r2SCAN predicts that a Si-on-Al substitution in Hf₂ZrAl in P4/mmm (1 in 8) has a ΔE_sub of -0.1 eV.

HISS+SOC predicts that an ordered Cd₀.₂Zn₀.₈S₀.₆Te₀.₄(010) slab in Imm2 (6.1 Å film) (remark: doubtful: it includes the strain energy of another functional's geometry) has a surface energy per unit area of 0.4 J/m2.

HSE06 gives a film with its surfaces parallel to the (100) planes of ZrAu₂Al₂ (about 8 Å thick, with Ga for the outermost Al) (remark: doubtful: the cells may differ in a second way, such as a distortion that only some of them made, so their differences needn't come from the stated change) a DOS near EF (about ±0.2 eV) of 0.414 states/eV per atom.

DD-RSH-CAM predicts that Sr substituting for Ba (7-fold site) in Ba2MgAs2 in Cmc21 (1 in 12) has a calculated maximum gap around the Fermi energy of 1.546 eV and a calculated highest occupied to lowest unoccupied eigenvalue gap of 1.546 eV.

r2SCANh gives a vanadium-on-Ti substitution (site 1 of 4) in ordered TiPtGe₀.₇₅Si₀.₂₅ in R3m (1 in 12) a calculated highest occupied to lowest unoccupied eigenvalue gap of 0.866 eV, a net magnetic moment of the simulation cell (spin only) of 1 μB and a largest local magnetic moment (spin contribution) of 1.493 μB.

r2SCAN gives a Ta₈Pd(100) slab in I4/mmm (19.3 Å film) a vacuum work function of 3.9 eV.

optB88-vdW predicts that a film with its surfaces parallel to the (001) planes of SrZn (about 12 Å thick) has a vacuum work function of 1.6 eV.

PBEsol predicts that Sc₅TiIn₆ in Immm has a formation enthalpy of -0.4 eV per atom.

r2SCAN gives a Si-on-Ge substitution (8-fold site) in Sr₅Ge₃ in I4/mcm (1 in 12) a ΔE_sub of 0.6 eV.

MACE-MPA-0 (machine-learned potential) gives neutral Li in an interstitial position in Zr₃GeO₈ in I4̄2m (24-atom cell, from the pure elements) a formation energy E_f of -0.4 eV.

PBEsol gives MnRu₂As in Fm3̄m a formation enthalpy of -0.1 eV per atom.

MACE-MPA-0 (machine-learned potential) predicts that Ti₂FePtN in Cmmm has a V/N of 13 Å³/atom.

HSEsol+SOC predicts that a film with its surfaces parallel to the (010) planes of Hf₂ZrIn₃ (about 13 Å thick ({110} on the underlying tetragonal axes), with Cd for the outermost In) has a calculated band gap Eg of 0.0 eV.

PBEsol+D3(BJ) predicts that neutral H in an interstitial position in post-perovskite NaZnF₃ in Cmcm (30-atom cell) (remark: doubtful) has a net magnetic moment of the simulation cell (spin only) of 0.000 μB and a largest local magnetic moment (spin contribution) of 0.000 μB.

PBEsol gives a Mn-on-vanadium substitution in VPt₄ in C2/m (1 in 6) a ΔE_sub of 1.0 eV.

HSE06 predicts that the (0001) surface of Sc4RhNi2 in R-3m (21.6 Å film) (remark: doubtful: it includes the strain energy of another functional's geometry) has a surface energy per unit area of 1.0 J/m2.

LDA predicts that Mg₂BiSbN₄ in Pmn2₁ (remark: doubtful: it includes the strain energy of another functional's geometry) has a formation enthalpy of -0.4 eV per atom.

As measured, USb (Fm-3m) has an ordered moment of 2.85 μB (for U). optPBE-vdW gives NaCl-type USb a largest local magnetic moment (spin contribution) of 2.387 μB.

PBEsol gives a neutral Ba monovacancy in Ba₂Sr₇ in P3̄1m (27-atom cell, Sr-rich) (remark: doubtful) a formation energy E_f of 1.0 eV.

PBEsol predicts that the (100) surface of SrMgAg in P4/nmm (11.3 Å film) has a vacuum work function of 3.1 eV.

r2SCAN gives a neutral Pd monovacancy (14-fold site) in CaPd₄Ga₂Al in R3̄m (32-atom cell) an average outward displacement of the defect's nearest neighbors of -0.029 Å and a maximum atomic displacement in the host lattice of 0.188 Å.

PBEsol predicts that a KInSe(001) slab in Cmcm (13.0 Å film) has a surface energy per unit area of 0.4 J/m2.

PBEsol gives a S-on-Cl substitution (site 2 of 2) in Na₂AgPbCl₆ in R3 (1 in 24) a ΔE_sub of 2.1 eV.

r2SCAN+SOC predicts that a Ca-on-Ba substitution in BaSn₂Ge₂ in I4/mmm (1 in 5) has a DOS near EF (about ±0.4 eV) of 0.421 states/eV per atom.